First-principles data

* Rb₂Pb(SeO₄)₂ (space group R3̄m, #166): r2SCAN net magnetic moment μ 0.00 μB per atom
* RbPbPS₄ (space group P2₁2₁2₁, #19): r2SCAN volume 27.7 Å³/atom [experiment: volume = 26.44 Å³/atom (153 K, diffraction)]
* VF4 (space group P21/c): r2SCAN net magnetic moment μ 0.00 μB per atom
* Sc₂CuSi₂ (space group P4/mbm, #127): r2SCAN E_f -0.69 eV atom⁻¹
* CsRbTa₂O₆ (space group C2/m, #12): r2SCAN density 6.54 g/cm³, formation energy with respect to competing phases -7 meV per atom, atomisation energy per atom 6.29 eV atom⁻¹
* Ni₃Te₂ (space group P2₁/m, #11): r2SCAN+rVV10 density 8.44 g/cm³, formation energy with respect to competing phases 9 meV per atom, atomisation energy per atom 4.11 eV atom⁻¹, electronic density of states at the Fermi level N(E_F) 0.77 per eV per atom
* CsMgAlCl6 (space group F-43m): r2SCAN+rVV10 volume 25.7 Å³/atom
* ScAlAs₂ (space group I4̄2d, #122): HSE06 E_f -0.78 eV atom⁻¹
* Li₃Sr₃Ni₄N₄ (space group Immm, #71): r2SCAN density 4.08 g/cm³, formation energy with respect to competing phases -34 meV per atom, atomisation energy per atom 3.99 eV atom⁻¹, electronic density of states at the Fermi level N(E_F) 0.42 per eV per atom
* SrEuTh₂P₄ (space group I4̄m2, #119): r2SCAN E_f -1.63 eV atom⁻¹
* LaNi₅Sb₃ (space group Cmcm, #63): r2SCAN density 8.39 g/cm³, formation energy with respect to competing phases 45 meV per atom, atomisation energy per atom 4.29 eV atom⁻¹, electronic density of states at the Fermi level N(E_F) 0.64 per eV per atom
* CrFe (space group P4/mmm, #123): PBE volume 11.1 Å³/atom
* FeS₃ (space group Pnnm, #58): PBE volume 15.8 Å³/atom
* LaMgSi (space group P4/nmm, #129): PBE volume 24.3 Å³/atom
* Y₂AsO₂ (space group P3̄m1, #164): r2SCAN calculated energy band gap 0.00 eV
* wolframite-type MgMoO₄: r2SCAN E_f -2.49 eV atom⁻¹ [experiment: MgMoO4 (C2/m): formation enthalpy = -341.2 kcal/mol (298 K, EMF)]